Task: estimate the DFT-HSE06 result for monoclinic Zn2In2N2SO (space group #6).
Answer: calculated direct gap Eg,dir 1.065 eV and harmonic average of the effective mass of holes over crystal directions 0.390 m0

Q: What does HSE06+D3(BJ) give for monoclinic AsSeF (space group #4)?
A: The calculated direct gap Eg,dir is 2.603 eV, the harmonic average of the effective mass of holes over crystal directions is 0.818 m0, the isotropic shear modulus μ (Hill approximation) is 14.43 GPa, the aggregate Young's modulus Y (VRH) is 33.99 GPa and the Voigt-Reuss-Hill Poisson ratio ν_VRH is 0.178.

Task: estimate the HSE06+D3(BJ) result for triclinic C26H12Se8 (space group #2).
Answer: calculated direct gap Eg,dir 2.478 eV

Task: estimate the r2SCAN0 result for double perovskite Sr2AlTaO6 (space group Fm-3m) (+0.5% biaxial strain in the (110) plane).
Answer: calculated direct gap Eg,dir 6.191 eV and median optical transition energy 12.35 eV

Task: estimate the HSE06+D3 result for monoclinic C7H5IO2 (space group #4).
Answer: calculated direct gap Eg,dir 3.252 eV

Task: estimate the rSCAN result for tetragonal AuHg2AlS4 (space group #121).
Answer: calculated direct gap Eg,dir 0.378 eV

Q: What does DFT-HSE06 give for Ruddlesden-Popper strontium orthotitanate?
A: The calculated direct gap Eg,dir is 3.744 eV and the harmonic average of the effective mass of holes over crystal directions is 1.446 m0.

Task: estimate the GW (G₀W₀@r2SCAN) result for triclinic ordered HgTe0.5S0.5 (space group #1) (uniaxial [100] strain of +1.2%).
Answer: calculated direct gap Eg,dir 1.454 eV

As measured, unstrained CdSe (hexagonal, P63mc) has a band gap of 1.75 eV.
Task: estimate the LAK result for tetragonal cadmium selenide (space group #136) (+4.5% (100) biaxial strain).
Answer: calculated direct gap Eg,dir 1.201 eV

Q: What does DFT-PBEsol give for orthorhombic Ga2AlN2P (space group #44) (+0.5% (010) biaxial strain) (remark: doubtful: the gap is so narrow that the bands may be crossed or inverted)?
A: The calculated direct gap Eg,dir is 0.211 eV.

Task: estimate the AM05 result for orthorhombic HfSi2O6 (space group #21) (under an applied pressure of 10 GPa).
Answer: calculated direct gap Eg,dir 5.349 eV

Q: What does DFT-PBEsol give for monoclinic Al5BNP3As2 (space group #6) (+2% (100) biaxial strain) (remark: doubtful: the gap is so narrow that the bands may be crossed or inverted)?
A: The calculated direct gap Eg,dir is 0.046 eV.

Q: What does SCAN0 give for orthorhombic B3P2As (space group #25) (under an applied pressure of 16 GPa)?
A: The calculated direct gap Eg,dir is 2.670 eV.

Task: estimate the TPSSh result for Ba5TaSb3O15 (space group P3m1) (on the lattice of Sr5TaSb3O15).
Answer: calculated direct gap Eg,dir 2.475 eV

Task: estimate the MN12-SX result for monoclinic C4H6O4 (space group #14).
Answer: calculated direct gap Eg,dir 5.607 eV

Task: estimate the DSH result for orthorhombic CBr2Se4 (space group #33) (uniaxial [010] strain of -1.5%).
Answer: calculated direct gap Eg,dir 3.062 eV

Experiment gives unstrained Hf3N4 (I-43d) a band gap of 2.05 eV (soft X-ray absorption and emission spectroscopy).
Q: What does DFT-r2SCAN give for Th3P4-type hafnium(IV) nitride (uniaxial [111] strain of +1.2%)?
A: The calculated direct gap Eg,dir is 1.357 eV.

Q: What does B3LYP give for 3R-YCuO2?
A: The calculated direct gap Eg,dir is 4.566 eV.

Task: estimate the DFT-PBEsol result for Pb3HgSTe3 (space group R3m) (remark: doubtful: the gap is so narrow that the bands may be crossed or inverted).
Answer: calculated direct gap Eg,dir 0.539 eV

Q: What does SCAN+rVV10 give for cubic LiTaIrAl (space group #216)?
A: The calculated direct gap Eg,dir is 1.391 eV.

Task: estimate the HSE06+D3 result for triclinic C10H8Br2F2Sb2Pt (space group #2) (+2% (100) biaxial strain).
Answer: calculated direct gap Eg,dir 0.957 eV, ΔE vs. the undeformed cell 0.393 meV/atom and mean biaxial stress (tension positive) 0.349 GPa

Q: What does evGW0@r2SCAN give for triclinic ordered Hf0.125Ti0.875O2 (space group #1) (uniaxial [001] strain of +2%)?
A: The calculated direct gap Eg,dir is 4.239 eV.

Q: What does HSE12s give for B2SbAs (space group Cm) (+2% uniaxial strain along [100])?
A: The calculated direct gap Eg,dir is 1.117 eV and the harmonic average of the effective mass of holes over crystal directions is 0.276 m0.

Q: What does MN12-L give for CdZn4O5 (space group Immm) (+4.5% uniaxial strain along [010])?
A: The calculated direct gap Eg,dir is 0.404 eV.

Q: What does TASK give for monoclinic Mg2TiGeO6 (space group #12) (at the lattice parameters of Mg2SnGeO6)?
A: The calculated direct gap Eg,dir is 3.278 eV.

Task: estimate the r2SCAN+D3(BJ) result for orthorhombic sulfur (space group #67).
Answer: calculated direct gap Eg,dir 1.259 eV

Task: estimate the DFT-PBEsol result for monoclinic InCu7O4 (space group #12).
Answer: calculated direct gap Eg,dir 0.410 eV

Q: What does HISS give for orthorhombic Lu2TaN3O (space group #71)?
A: The calculated direct gap Eg,dir is 1.771 eV.

Q: What does r2SCANh give for tetragonal In4AlP3As2 (space group #119) (at the lattice parameters of In4AlP3Sb2)?
A: The calculated direct gap Eg,dir is 0.884 eV.

Q: What does DFT (LDA) give for LuTaSe4 (space group P2/c)?
A: The calculated direct gap Eg,dir is 0.445 eV.

Task: estimate the DFT (LDA) result for Sn3GeSe4 (space group R3m) (+1% uniaxial strain along [0001]) (remark: doubtful: the gap is so narrow that the bands may be crossed or inverted).
Answer: calculated direct gap Eg,dir 0.114 eV

As measured, SnO2 (Pbcn) has a band gap of 3.74 eV (film, optical transmission).
Q: What does rVV10 give for columbite-type tin dioxide (uniaxial [001] strain of +1.2%)?
A: The calculated direct gap Eg,dir is 1.325 eV.